Simulation summary

SnSb [Pmna], -1% biaxial strain in the (001) plane; DFT-PBE (remark: doubtful); strain energy per atom 1.561 meV atom⁻¹
tetragonal Li<sub>2</sub>MoO<sub>6</sub>Ti [#123]; vdW-DF (remark: doubtful); density of states N(E) averaged over approximately E<sub>F</sub> ± 0.2 eV 0.085 states/eV per atom
orthorhombic CoFeMn<sub>2</sub> [#71], +2.4% isotropic strain within the (001) plane; DFT-PBEsol; cell parameter a 2.790 Å; length of lattice vector b 4.043 Å; unit-cell edge length c 7.844 Å; ρ 8.432 g cm⁻³; mean nearest-neighbour distance 2.403 Å; shortest bond length from Fe to its first coordination sphere 2.400 Å
zinc-blende aluminum antimonide, +1.2% isotropic strain within the (111) plane; DFT-PBEsol (remark: doubtful); mean high-frequency relative permittivity 12.23; long-wavelength index of refraction (isotropic average) 3.497; vs measured: unstrained AlSb (F-43m): electronic permittivity 10.24, refractive index 3.14 (high-frequency optical limit)
hexagonal CrMo<sub>2</sub>N<sub>6</sub>Ti<sub>3</sub> [#174], +1.5% isotropic strain within the (0001) plane; DFT-PBEsol; atomic volume 10.2 Å3/atom
Cr3Pd3C [I-42d]; DFT-PBE; cell parameter a 8.031 Å; unit-cell edge length c 11.39 Å
SrC2N2O2 [C2/c]; DFT-PBEsol; hole effective mass (harmonic mean over directions) 1.964 mₑ
tetragonal titanium dioxide [#137], at p = 6 GPa; Buckingham (force field); atomic volume 9.3 Å3/atom; vs measured: TiO2 (P42/mnm) at ambient pressure: volume 10.39 Å³/atom (diffraction)
rhombohedral MgSe<sub>2</sub>Zn [#166], +1% strain applied along the [0001] axis; DFT-PBE; mean ε<sub>trans</sub> -0.226 %
CsCl-type MnNi; DFT-r2SCAN; total magnetic moment per atom 2.33 μB/atom
rhombohedral MoN<sub>2</sub>Zr [#166], at p = 5 GPa; WC; density of states N(E) averaged over approximately E<sub>F</sub> ± 0.2 eV 0.517 states/eV per atom; average electron speed at the Fermi level 4.965 10⁵ m/s
cubic ruthenium [#225]; DFT-PBEsol; density of states N(E) averaged over approximately E<sub>F</sub> ± 0.2 eV 1.052 states/eV per atom; average electron speed at the Fermi level 6.903 10⁵ m/s; arithmetic mean of the Voigt and Reuss shear moduli 199.6 GPa; Young's modulus (Voigt–Reuss–Hill average) 501.5 GPa; elastic stiffness coefficient c<sub>11</sub> 514.4 GPa; elastic stiffness coefficient c<sub>12</sub> 257.3 GPa; vs measured: Ru (P63/mmc): shear modulus 172.6 GPa, Young's modulus 414 GPa (static)
monoclinic AlGa<sub>3</sub>In<sub>2</sub>N<sub>6</sub> [#8]; SevenNet-l3i5 (machine-learned potential); arithmetic mean of the Voigt and Reuss shear moduli 75.81 GPa; Young's modulus (Voigt–Reuss–Hill average) 195.4 GPa
Mg2ZnS3 [P-3m1]; B3LYP; calculated E<sub>g</sub> (direct) 3.629 eV
Sr2NiTaO6 [Fm-3m]; PBE+U; highest spin moment of any atom 1.560 Bohr magnetons
MnCoNi [P3m1]; DFT (LDA); density of states N(E) averaged over approximately E<sub>F</sub> ± 0.2 eV 1.692 states/eV per atom; average electron speed at the Fermi level 2.512 10⁵ m/s; highest spin moment of any atom 0.000 Bohr magnetons
monoclinic Cd<sub>2</sub>Hg<sub>2</sub>STe<sub>3</sub> [#6]; PW91 (remark: without LO-TO splitting); maximum zone-center phonon frequency (no LO-TO splitting) 248 cm⁻¹
monoclinic GeNi<sub>4</sub>Si<sub>3</sub> [#6], -0.75% isotropic strain within the (001) plane; PET-OMat-S (machine-learned potential); atomic volume 12.4 Å3/atom
LaAsP2 [C2/m], +3% biaxial strain in the (010) plane, other dimensions held; DFT-r2SCAN; calculated E<sub>gap</sub> 0.00 eV
chalcopyrite silver aluminum sulfide; PET-OMAD-S (machine-learned potential); atomic volume 20.7 Å3/atom; vs measured: volume 20.80 Å³/atom (diffraction)
SnGeP2 [I-42d]; PET-MAD-S 1.6 (machine-learned potential) (remark: without LO-TO splitting); maximum zone-center phonon frequency (no LO-TO splitting) 352 cm⁻¹
W2Mo2SeTe7 [Pm], -1.5% uniaxial strain along [010]; rev-vdW-DF2; strain energy per atom 2.380 meV atom⁻¹; applied uniaxial stress (σ > 0 for tension) -2.037 GPa
B2 rhodium aluminide [#221]; DFT-PBEsol; density of states N(E) averaged over approximately E<sub>F</sub> ± 0.2 eV 0.260 states/eV per atom; average electron speed at the Fermi level 5.225 10⁵ m/s; arithmetic mean of the Voigt and Reuss shear moduli 99.24 GPa; Young's modulus (Voigt–Reuss–Hill average) 257.5 GPa; elastic stiffness coefficient c<sub>11</sub> 312.6 GPa; elastic stiffness coefficient c<sub>12</sub> 161.6 GPa
CsLuS2O8 [C2/m]; PBE+D3 (remark: doubtful: it includes the strain energy of another functional's geometry); formation enthalpy -2.12 eV atom⁻¹